DFT results

formula; space group; system; functional; remark; top zone-centre optical mode [cm⁻¹]; experiment
Ta4WNbC6; P3m1, No. 156; -; PET-OMAD-S (machine-learned potential); without LO-TO splitting; 704; -
Sr2HfPbO6; C2/m, No. 12; -; DFT-LDA; without LO-TO splitting; 751; -
InP; -; shear strain of +1.2% between the [110] and [001] directions; Vashishta (force field); without LO-TO splitting; 322; unstrained InP (zinc blende (B3), F-43m): highest zone-centre phonon 306.9 cm⁻¹ (confocal micro-Raman)
InGaSSe; -; 2D sheet, +1.5% in-plane biaxial strain; SevenNet-0 (machine-learned potential); without LO-TO splitting; 258; -